Computed values

Calculations on ZnHgSSe in No. 156 (-4.5% biaxial strain in the (10-10) plane) with GW (G0W0@r²SCAN) yield a calculated bandgap energy of 1.1 eV.
Calculations on Mg3La4Ge in P4/mmm with PET-OMAD-S (machine-learned potential) yield a softest optical mode frequency at q = 0 (negative if unstable) of 46.04 cm-1.
With HSE06@PBE, we obtain for KCdCO3F in P-6m2 a calculated bandgap energy of 3.8 eV. When it is measured, the optical gap is 5.11 eV (powder, diffuse reflectance).
With GGA-PBEsol, we obtain for Hg5Be2Te7 in No. 166 a ΔHf of 0.0 eV per atom.
With r²SCAN, we obtain for CaCoIn in No. 62 (at 0.5 GPa) a maximum first-shell Ca–neighbour separation r_max of 3.286 Å and a volume change of -0.756 %.
Calculations on BaEuAg2Cu2Ge4 in No. 21 (+1% uniaxial strain along [001]) with HSE06 yield a calculated bandgap energy of 0.0 eV.
Calculations on RbNaMnF5 in No. 47 with vdW-DF2 yield a maximum spin magnetic moment on a single atom of 3.584 Bohr magnetons.
Calculations on RhNiAl in No. 156 with r²SCAN (remark: doubtful; without LO-TO splitting) yield a highest-frequency Γ mode without LO–TO splitting of 374 cm-1.